Calculations on Ga4ZnPd3Sr2 (P-4m2) with PBEsol yield a volume of 19.6 Å³/atom.
With r²SCAN+SOC, we obtain for BiAgCa (P63mc) (at 4 GPa) a volume of 24.8 Å³/atom.
With PBEsol, we obtain for NiPtFe3Mn (Pmm2) (at 5 GPa) (remark: doubtful) a net magnetic moment of 0.93 μB/atom.
Calculations on MoWSe4 (Pm) with HSE06+D3 yield a volume of 20.3 Å³/atom.
Calculations on Ru2Bi3ScO9 (C2/m) with HSE06 (remark: doubtful: the run may have ended in a false, metastable or unconverged electronic or spin state) yield a theoretical band gap of 0.00 eV.
Calculations on ScLiCs2Cl6 (Fm-3m) with r2SCAN (remark: doubtful) yield a mean electron effective mass of 2.69 m_e.
Calculations on SnY2C (P63/mmc) (ε_[11-20] = -1.2%, uniaxial) with PET-OMat-S (machine-learned potential) yield a volume of 22.4 Å³/atom.
With DD-PBE0, we obtain for GaAl5N5As (P1) a theoretical band gap of 2.07 eV.
Calculations on Pt2VTa (P4/mmm) with PET-OMat-S (machine-learned potential) (remark: without LO-TO splitting) yield a highest zone-center phonon frequency of 280 cm-1.
Calculations on MgAuPd2 (P42/mmc) (ε_[110] = +0.5%, uniaxial) with rev-vdW-DF2 yield a density of states within about 0.4 eV of the Fermi level of 0.308 states/eV per atom.
With MACE-MPA-0 (machine-learned potential), we obtain for Li4Y3Ge4 (Immm) a lowest optical phonon at the zone centre (negative if imaginary) of 50.70 cm⁻¹.
Calculations on ZrSi5N8 (F-43m) (at the lattice parameters of GeSi5N8) with HSEsol yield a theoretical smallest direct gap of 5.105 eV.
Calculations on CdAg2GeSSe3 (Aem2) with PBEsol yield a formation energy of -0.27 eV/atom.
With rVV10, we obtain for CoFe2ScC (P4/mmm) (remark: doubtful: it includes the strain energy of another functional's geometry) a formation energy of -0.21 eV/atom.
Calculations on MgCdS2 (P3m1) (on the lattice of MgZnS2) with PBEsol yield a mean electron effective mass of 0.21 m_e.
With BEEF-vdW, we obtain for TaSe2 (R-3m) a volume of 24.0 Å³/atom. Experimentally, TaSe2 (P63/mmc) has a volume of 21.58 Å³/atom (diffraction).